Calculated properties

- monoclinic WO3 (P21/c), on the r2SCAN structure: CAM-B3LYP calculated band gap 5.9 eV; vs measured: band gap 2.8 eV (monoclinic)
- ZnSc2S4 (Fd-3m), on the r2SCAN structure: hybrid DFT (HSE06) calculated band gap 1.6 eV; vs measured: optical gap 2.1 eV (spinel, optical absorption)
- α-Mg3Sb2: DFT (r2SCAN) calculated band gap 0.6 eV; vs measured: band gap 0.8 eV
- orthorhombic PdSe2: B3LYP (remark: it relaxed far from the starting structure) calculated band gap 2.4 eV; vs measured: band gap 0.4 eV (powder, resistivity)
- HgSO4 (Pmn21): hybrid DFT (HSE06) calculated band gap 3.2 eV; vs measured: band gap 4.13 eV (298 K, UV-Vis-NIR transmittance)
- CsTa3O6(SeO3)2 (P-3m1): r2SCAN+D3 calculated band gap 3.2 eV
- perovskite KCoF3: HSEsol calculated band gap 4.8 eV
- Ni3V2O8 (Cmce): DFT (LDA) calculated band gap 0.5 eV; vs measured: band gap 2.35 eV (Kagome staircase, commensurate antiferromagnetic state, single crystal, 1.6 K, optical absorption)
- 1:2 ordered perovskite Ba3MgTa2O9: revTPSS calculated band gap 3.4 eV
- ZnCo2O4 (Fd-3m): r2SCANh calculated band gap 3.2 eV; vs measured: ZnCo2O4 (Fd-3m): optical gap 2.26 eV (film, optical transmission)
- spinel CdFe2O4: DFT (r2SCAN) calculated band gap 1.5 eV; vs measured: band gap 2.3 eV (n-type)
- LaVI5O16 (P21/c): r2SCAN+rVV10 calculated band gap 1.4 eV
- SrSeO4 (P21/c), on the r2SCAN structure: CAM-B3LYP calculated band gap 9.2 eV
- BSb (F-43m): r2SCANh calculated band gap 1.3 eV
- 2H-MoSe2, on the r2SCAN+rVV10 structure: PBEsol-1/2 calculated band gap 1.3 eV; vs measured: band gap 1.1 eV (2H, indirect)
- seligmannite (PbCuAsS3): HSEsol calculated band gap 1.6 eV; vs measured: band gap 1.31 eV (orthorhombic)
- GaBr3 (P21/c): DFT (r2SCAN) calculated band gap 3.8 eV
- InN: hybrid DFT (HSE06) calculated band gap 0.7 eV; vs measured: band gap 0.7 eV (wurtzite, 298 K, approximate)
- chalcopyrite CdGeAs2, on the r2SCAN+rVV10 structure: QSGW calculated band gap 0.7 eV; vs measured: band gap 0.56 eV (295 K, infrared transmission)
- tetragonal BaMoO4, on the r2SCAN structure: QSGW with the vertex calculated band gap 7.3 eV; vs measured: optical gap 4.3 eV (scheelite, powder, solid-state synthesis at 900 C, crystallite size 154 nm, UV-Vis absorption)
- forsterite (Mg2SiO4) (Pnma): r2SCAN0 calculated band gap 8.1 eV; vs measured: band gap 8.8 eV (forsterite, 298 K, approximate value)
- Ag2PdO2 (Immm), on the r2SCAN structure: DD-r2SCANH with spin-orbit coupling calculated band gap 1.0 eV
- HgCl2 (Pnma): MS2 calculated band gap 3.3 eV; vs measured: optical gap 4.45 eV (300 K, optical absorption edge)
- BaSn2S5 (Pccn): LAK calculated band gap 2.2 eV; vs measured: BaSn2S5 (orthorhombic): band gap 2.35 eV (single crystal, approximate value)
- CuAlTe2 (I-42d): B3LYP calculated band gap 2.3 eV; vs measured: band gap 2.06 eV (approximate)
- Na7Co2O6 (C2/c): AM05 calculated band gap 0.0 eV
- rock-salt SrO (Fm-3m), on the r2SCAN structure: B3LYP calculated band gap 5.2 eV; vs measured: band gap 5.9 eV (rock-salt)
- orthorhombic LaFeO3 (Pnma): AM05 calculated band gap 0.0 eV
- CsSnI3 (Pnma): rVV10 (remark: it relaxed far from the starting structure) calculated band gap 1.0 eV
- α-CdSO4: r2SCAN0 calculated band gap 6.6 eV
- Mg10Si3O14(OH)4 (Pnn2): DFT (r2SCAN) calculated band gap 6.1 eV
- triclinic Ag2Mo2O7: HSE06+D3 calculated band gap 3.3 eV; vs measured: band gap 2.63 eV (diffuse reflectance)